First-principles data

HfLi in P-6m2 was studied in PBEsol, where its electronic density of states near the Fermi level (within about 0.2 eV) equals 1.072 states/eV per atom and its mean Fermi velocity ⟨vF⟩ equals 3.650 10⁵ m/s.

K2Ge2Cl3Br3 in P-4m2 was studied in LDA (remark: doubtful: it includes the strain energy of another functional's geometry), where its ΔEf equals -1.4 eV/atom.

Within PBE, LiHfAu2 in Fm-3m (pressure: 2 GPa) is found to have an atomic volume of 17 Å³ per atom.

InGa3Te2Se2 in P3m1 (pressure: 1 GPa) was studied in PBE+D3(BJ), where its unit-cell edge length a equals 3.969 angstrom, its lattice constant c equals 16.11 angstrom, its calculated density equals 5.570 g/cm3, its mean distance to the closest neighbouring atom equals 2.569 angstrom, its shortest Ga nearest-neighbour distance equals 2.443 angstrom and its distance from gallium to the furthest atom in its first coordination sphere equals 2.643 angstrom.

Within LDA, a sheet of Sb2S3 (+1.2% uniaxial strain along a shortest lattice vector) is found to have an E_strained − E_unstrained of 0.877 meV/atom and a 2D uniaxial stress σ (positive in tension) of 0.922 N/m.

Cs2Se in P6_3/mmc (pressure: 1 GPa) was studied in rVV10, where its calculated Eg (direct) equals 1.982 eV.

cristobalite-like BPO4 was studied in PBEsol, where its calculated band-gap energy equals 7.5 eV.

Within PBEsol, Li2BiNbO6 in R3 (uniaxial strain ∥ [0001]: +1%) is found to have a strain averaged over the two transverse directions of -0.289 %.

Ag5CuSn2 in Pmm2 (+1% strain along [010], no Poisson relaxation) was studied in PBEsol+D3, where its calculated band-gap energy equals 0.0 eV.

Within PBE+D3, RbZnCO3F in P-6m2 (at the lattice parameters of KZnCO3F) is found to have a calculated band-gap energy of 1.2 eV.

Within r²SCAN, Ag3SnP7 in P2_1/m is found to have an atomic volume of 20 Å³ per atom. As measured, Ag3SnP7 (P21/m) has a volume of 19.82 Å³/atom (diffraction).

Within r²SCAN, Li4TiNi3O8 in C2/m is found to have a highest spin moment of any atom of 1.250 Bohr magnetons.

Within PBE, Sc2AlBi3 in P-6m2 is found to have an electronic density of states near the Fermi level (within about 0.2 eV) of 0.395 states/eV per atom.

Within PBEsol, CeLaZn4 in Imm2 (ε_biax = -1.5% in the (001) plane) is found to have a calculated band-gap energy of 0.0 eV.

Within MACE-MPA-0 (machine-learned potential), YCu2GaO4 in P-3m1 is found to have a B0 of 117 GPa.

Within PBE, LaPd3B in Pm-3m (pressure: 4 GPa) is found to have an electronic density of states near the Fermi level (within about 0.2 eV) of 0.887 states/eV per atom, an elastic modulus C11 of 200.3 GPa, an elastic modulus C12 of 119.2 GPa and an elastic modulus C44 of -28.06 GPa.

Within PBE, HfZr3Si2Ge2 in Pm is found to have an average Zr-site bond length (7 nearest neighbors) of 2.812 angstrom.

HfSiO4 in C2 was studied in PBE, where its calculated density equals 3.213 g/cm3, its mean distance to the closest neighbouring atom equals 1.706 angstrom, its unit-cell edge length a equals 5.840 angstrom, its unit-cell parameter b equals 10.12 angstrom, its lattice constant c equals 9.468 angstrom and its angle between the a and c axes of the conventional cell equals 90.00 deg. In experiments on HfSiO4 (hafnon (zircon type), I41/amd), the density is 6.97 g/cm³.

HfNb2N3 in I4/mmm ((110) biaxial strain, ε∥ = +1.5%, ε⊥ = 0) was studied in PBEsol, where its electronic density of states near the Fermi level (within about 0.2 eV) equals 0.423 states/eV per atom, its E_strained − E_unstrained equals 10.27 meV/atom and its mean in-plane stress σ∥ (positive = tensile) equals 9.906 GPa.

Within PBEsol, Ti3MoCo8 in R3m is found to have an atomic volume of 12 Å³ per atom.

CdSnO3 in C2/m was studied in PBEsol, where its average electron effective mass equals 0.18 m0.

PtTl4 in Im-3m (pressure: 1 GPa) was studied in PBEsol, where its electronic density of states near the Fermi level (within about 0.2 eV) equals 0.600 states/eV per atom.

cubic Ag2O in Pn-3m was studied in PBEsol, where its minimum optical phonon frequency ω_min at the Γ point (imaginary modes negative) equals 41.59 cm^-1.

Within PBE, Co2SSb2O in Pm is found to have a shortest S nearest-neighbour distance of 2.211 angstrom and a distance from sulfur to the furthest atom in its first coordination sphere of 2.484 angstrom.

LiCNi3 in Pm-3m (at the lattice parameters of MgCNi3) was studied in WC, where its electronic density of states near the Fermi level (within about 0.2 eV) equals 1.032 states/eV per atom and its highest spin moment of any atom equals 0.000 Bohr magnetons.

Within PBEsol, B2 FeAl is found to have a magnetization M of 0.4 μB per atom.

PbCl2 in Fm-3m was studied in PBEsol, where its Hill-averaged shear modulus GH equals 12.75 GPa, its E_VRH equals 34.86 GPa, its elastic modulus C11 equals 74.40 GPa, its elastic modulus C12 equals 28.19 GPa and its elastic modulus C44 equals 8.37 GPa. When PbCl2 (orthorhombic, Pnma) is measured, the shear modulus is 10.24 GPa (298 K, Hill average of single-crystal constants, Brillouin scattering elastic constants).

Within PBE, WNbCuAl5 in P4/mmm is found to have a ΔEf of -0.2 eV/atom.

Within LDA, Sn2SSe3 in P-3m1 (+0.5% biaxial strain in the (0001) plane) is found to have a directionally averaged hole effective mass (harmonic mean) of 0.588 m0.

Within PBEsol, Co3Pt2Cu3 in P4mm (ε_biax = -2% in the (001) plane) is found to have a magnetization M of 0.7 μB per atom.

Within PBE, Ag2TaNbO6 in R-3 is found to have a directionally averaged hole effective mass (harmonic mean) of 1.804 m0.

Within PBE, Zr2TiNiSi4 in Pm ((010) biaxial strain, ε∥ = -3%, ε⊥ = 0) is found to have an electronic density of states near the Fermi level (within about 0.2 eV) of 0.510 states/eV per atom.